{"formula": "orthorhombic TaWO4", "sg": "Cmmm", "case": "at 5 GPa", "xc": "DFT (PBEsol)", "volume per atom [Å3/atom]": 11.1}
{"formula": "Mg2OsH6", "sg": "Fm-3m", "case": "+3% biaxial strain in the (111) plane", "xc": "DFT (PBEsol)", "volume per atom [Å3/atom]": 8.4}
{"formula": "trigonal ordered AlTe0.25Se0.5S0.25", "sg": "P3m1", "case": "+1.5% biaxial strain in the (0001) plane", "xc": "PBE+D3(BJ)", "volume per atom [Å3/atom]": 25.6}
{"formula": "B1 ZrN", "case": "-2.4% uniaxial strain along [110]", "xc": "DFT (PBEsol)", "volume per atom [Å3/atom]": 11.7, "expt.": "unstrained ZrN (Fm-3m): volume = 11.99 Å³/atom (diffraction)"}
{"formula": "monoclinic LaLuSi2O7", "sg": "C2", "xc": "DFT (r2SCAN)", "volume per atom [Å3/atom]": 13.5}
{"formula": "orthorhombic W5Mo", "sg": "Cmmm", "xc": "DFT (PBE)", "volume per atom [Å3/atom]": 16.1}
{"formula": "hexagonal Hf3Co3Ge2Si", "sg": "P-6", "xc": "SevenNet-l3i5 (machine-learned potential)", "volume per atom [Å3/atom]": 15.0}
{"formula": "monoclinic HfMo2O8", "sg": "C2/c", "xc": "DFT (PBEsol)", "volume per atom [Å3/atom]": 12.7}